Computed values

At the GW (G₀W₀@PBE) level, omeiite (OsAs2) (space group Pnnm) (+0.5% isotropic strain within the (010) plane) shows a theoretical energy gap of 1.01 eV. Experimentally, unstrained OsAs2 (Pnnm) has a band gap of 0.9 eV (powder, 300 K, optical reflectance).
According to PET-OMat-S (machine-learned potential), As2 Ba2 Ca3 O2 (space group I4/mmm) has a lowest ω_opt(Γ) (< 0 if imaginary) of 47.23 1/cm.
At the LAK level, FeTaTe4 (space group P2/m) shows a D(E) averaged from about 0.2 eV below to about 0.2 eV above EF of 0.520 states/eV per atom, a spin polarization around the Fermi energy of 13.00 % and a largest atomic spin magnetic moment of 2.786 μ_B.
At the GFN1-xTB (tight binding) level, Al2 As4 Ga3 P1 (space group R3m) (-1% [0001] uniaxial strain) shows an E_strain of 0.708 meV/atom and a uniaxial stress (+ tensile, − compressive) of -0.993 GPa.
At the r²SCAN level, B2 RuAl (space group Pm-3m) shows a V/N of 13.3 Å³ per atom. Experimentally, RuAl (Pm-3m) has a volume of 13.39 Å³/atom (diffraction).
According to GGA-PBE, Te1 Zn1 (+1.5% [110] uniaxial strain) has a lowest ω_opt(Γ) (< 0 if imaginary) of 164.1 1/cm.
At the LDA level, hexagonal diamond Si (space group P63/mmc) (+1% biaxial strain in the (10-10) plane, other dimensions held) shows a lowest ω_opt(Γ) (< 0 if imaginary) of 104.0 1/cm.
At the MACE-MPA-0 (machine-learned potential) level, Co1 Ru1 (space group P3m1) (+1.6% [0001] uniaxial strain) shows a V/N of 12.7 Å³ per atom.
At the GGA-PBE level, F1 H2 Tl1 (space group P4/mmm) (in the unit cell of InH2F) shows a mean nearest-neighbour distance of 1.966 Å and a Tl-site bond length averaged over the 4 nearest neighbours of 1.897 Å.
According to GGA-PBEsol, Al2 Co1 Mn1 (space group P4/mmm) has a magnetization M of 0.37 Bohr magnetons per atom.
According to GGA-PBE, Cu has a V/N of 12.1 Å³ per atom. Experiment gives Cu (Fm-3m) a volume of 11.49 Å³/atom (180 K, diffraction).
According to LDA, As1 In2 Sb1 (space group P-4m2) (-1.5% isotropic strain within the (100) plane) has an E_strain of 4.200 meV/atom and an avg. in-plane stress (+ = tension) of -1.499 GPa.
At the LDA level, Cd1 Ga4 Mg1 O8 (space group F-43m) (-1% isotropic strain within the (001) plane) shows an E_strain of 1.204 meV/atom and an avg. in-plane stress (+ = tension) of -1.786 GPa.
At the MACE-MPA-0 (machine-learned potential) level, SnGe2SiO8 (space group Cmmm) shows a G_VRH of 129.3 GPa, an aggregate Young's modulus Y (VRH) of 322.2 GPa, a νH of 0.246, an isotropic aggregate VP of 8.106 km s⁻¹, a vt (polycrystal) of 4.703 km s⁻¹ and an elastic Debye temperature θD of 722.5 K.
At the GGA-PBE level, Mo1 N2 Ta1 (space group P-3m1) shows a ΔEf of -0.67 eV atom⁻¹.
According to GFN1-xTB (tight binding), cubic spinel ZnGa2O4 (+1.2% [111] uniaxial strain) has a V/N of 11.8 Å³ per atom.